DFT results

- ordered Ta0.5Nb0.5C (space group P4/mmm, No. 123): PET-OMat-S (machine-learned potential) C44 130.4 GPa, Poisson's ratio (Voigt–Reuss–Hill average) 0.266, longitudinal wave speed cL in a polycrystal 6.921 km s⁻¹, speed of sound (shear waves, polycrystal) 3.910 km s⁻¹, elastic-constant Debye temperature TD 576.6 K
- Co2IrRu (space group P4/mmm, No. 123), on the lattice of TaIrCo2: GGA-PBE DOS near EF (about ±0.2 eV) 1.298 states/eV per atom, mean Fermi velocity ⟨vF⟩ 3.835 10⁵ m/s, degree of spin polarisation around EF -7.48 %, largest local magnetic moment (spin contribution) 0.946 Bohr magnetons
- NiW2 (space group Fm-3m, No. 225), on the lattice of NiCu2: r2SCAN meta-GGA calculated band gap 0.00 eV
- As, sheet: GGA-PBEsol in-plane ⟨Y2D⟩ 35.53 N/m
- GeSe, sheet, +1.6% biaxial strain in its plane: HSE06@PBE E_vac − E_VBM 4.69 eV
- cubic perovskite barium ruthenium trioxide (space group Pm-3m, No. 221): GGA-PBE magnetization M 0.43 μB per atom [measured: saturation moment per atom 0.16 μB (3C cubic perovskite)]
- Sr3Ta2S7 (space group C2/m), at 1 GPa: rev-vdW-DF2 (remark: doubtful) DOS near EF (about ±0.4 eV) 0.241 states/eV per atom
- Al10NbTi2W3 (space group P4mm, No. 99): PET-MAD-S 1.6 (machine-learned potential) mean atomic volume 15.4 Å³ per atom
- ordered Cd0.5Zn0.5S (space group P-6m2, No. 187): rVV10 mean atomic volume 25.5 Å³ per atom
- ordered Ge0.5Sn0.5O2 (space group P63mc, No. 186): GGA-PBEsol mean atomic volume 24.6 Å³ per atom
- hexagonal-diamond germanium (space group P63/mmc, No. 194), +3.6% biaxial strain in the (0001) plane: GFN1-xTB (tight binding) mean atomic volume 25.6 Å³ per atom [measured: unstrained Ge (Fd-3m): volume 22.64 Å³/atom (298 K, diffraction)]
- C6HfMo3W2 (space group P3m1, No. 156): r2SCAN meta-GGA ΔHf -0.20 eV atom⁻¹
- Ag3Ni (space group Pm-3m, No. 221): GGA-PBEsol mean atomic volume 15.1 Å³ per atom
- CoReTa (space group P3m1, No. 156): GGA-PBE calculated band gap 0.00 eV
- PbCd4Se5 (space group Imm2), +0.75% biaxial strain in the (010) plane: GGA-PBE distance from Se to its farthest first-shell neighbor 3.004 angstrom, lattice strain perpendicular to the (010) planes -0.835 %
- D022 Ni3V (space group I4/mmm, No. 139), at 3 GPa: GGA-PBEsol DOS near EF (about ±0.2 eV) 0.649 states/eV per atom, mean Fermi velocity ⟨vF⟩ 2.776 10⁵ m/s
- tetragonal lead(II) titanate (space group P4mm, No. 99), -1.6% uniaxial strain along [110]: GGA-PBE directional harmonic mean hole mass ⟨1/mh*⟩⁻¹ 0.493 mₑ
- Ag2CuAl (space group P4/mmm): GGA-PBEsol ΔHf -0.07 eV atom⁻¹
- ordered YGaAl0.5In0.5N3 (space group P1, No. 1), +0.8% biaxial strain in the (001) plane: PET-MAD-S 1.6+D3(BJ) (machine-learned potential) mean atomic volume 13.7 Å³ per atom
- Ga2InSbAs2 (space group P3m1): r2SCAN meta-GGA lowest optical-branch frequency at the BZ center (negative for an imaginary mode) 36.39 1/cm
- orthorhombic tungsten diphosphide: GGA-PBE mean atomic volume 14.9 Å³ per atom [measured: volume 14.64 Å³/atom (diffraction)]
- Ti3HfCN3 (space group R3m), +1.5% biaxial strain in the (0001) plane: PET-OMAD-S (machine-learned potential) mean atomic volume 10.2 Å³ per atom
- ordered GaAs0.5Sb0.5 (space group Pmm2, No. 25), -1.2% biaxial strain in the (100) plane: GGA-PBE calculated band gap 0.00 eV [measured: unstrained GaAs0.5Sb0.5 (alloy, F-43m): band gap 0.81 eV]
- HfPbSe2Te2, atomically thin sheet, on the lattice of HfSnTe2Se2: HSE06 hybrid DFT calculated band gap 0.00 eV
- H2Li2OS (space group Pm, No. 6): PBEsol+U average electron effective mass 0.51 mₑ
- ordered Ti0.5Zr0.5Ta0.5Nb0.5S4 (space group P2/m, No. 10): PBE+D3(BJ) DOS near EF (about ±0.4 eV) 0.395 states/eV per atom
- Nb3ReS4Se4 (space group P3m1, No. 156), at 4 GPa: PBE+D3(BJ) lattice constant a 3.285 angstrom, c 23.41 angstrom, mass density 6.901 g/cc, average nearest-neighbor distance 2.480 angstrom, ⟨d⟩ from the Nb site to its 6 NNs 2.505 angstrom
- CdPbO2 (space group P21/m): r2SCAN meta-GGA (remark: doubtful: it includes the strain energy of another functional's geometry) ΔHf -1.11 eV atom⁻¹
- ordered In0.75Ga0.25Se0.5S0.5 (space group R3m, No. 160), -0.5% biaxial strain in the (0001) plane: DFT-LDA average electron effective mass 0.09 mₑ
- ordered W0.25Mo0.75S0.75Te1.25 (space group Cm, No. 8), +1.2% shear strain between [010] and [001]: r²SCAN+rVV10 directional harmonic mean hole mass ⟨1/mh*⟩⁻¹ 1.905 mₑ, total energy per atom referenced to zero strain 0.636 meV/atom, shearing stress 0.745 GPa
- CdMn3Zn2 (space group Cmmm, No. 65): MACE-MPA-0 (machine-learned potential) ΔHf 0.14 eV atom⁻¹
- ordered In0.6Ga0.4N (space group Cm, No. 8), +0.75% uniaxial strain along [010]: PET-OMat-S (machine-learned potential) mean atomic volume 14.3 Å³ per atom